First-principles data

DFT-r2SCAN predicts that Rb$_5$SiO$_4$(OH) [C2/m] has a volume of 19.0 Å³ per atom.
DFT-r2SCAN predicts that Hf$_4$Ta$_2$InPbB$_8$ [P3m1] has a volume of 13.1 Å³ per atom.
DFT-r2SCAN gives low-temperature lawsonite CaAl$_2$Si$_2$O$_7$(OH)$_2$·H$_2$O [Pna2$_1$] a volume of 8.8 Å³ per atom. When it is measured, the volume is 8.84 Å³/atom (110 K, diffraction).
r2SCAN+rVV10 predicts that Al$_3$C [R-3m] has a volume of 13.3 Å³ per atom.
r2SCAN+rVV10 predicts that AcSe [Fm-3m] has a volume of 31.1 Å³ per atom.
DFT-r2SCAN predicts that perovskite CdTiO$_3$ [Pnma] has a volume of 11.0 Å³ per atom. When CdTiO3 (Pna21) is measured, the volume is 11.03 Å³/atom (diffraction).
DFT-r2SCAN gives BaPd [Cmcm] a volume of 30.6 Å³ per atom.
r2SCAN+rVV10 gives BaLaPd2 [Pmmn] a volume of 27.6 Å³ per atom.
DFT-HSE06 gives monoclinic MnGeO$_3$ a volume of 12.0 Å³ per atom. Experimentally, MnGeO3 (Pbca) has a volume of 12.07 Å³/atom (diffraction).
r2SCAN+rVV10 predicts that IrZnAl$_2$ [Fm-3m] has a volume of 13.8 Å³ per atom.
DFT-r2SCAN gives PbBiAlTiO6 [No. 160] a volume of 12.0 Å³ per atom.
r2SCAN+rVV10 gives Al2O2(CN2) [Cmc21] a volume of 13.9 Å³ per atom.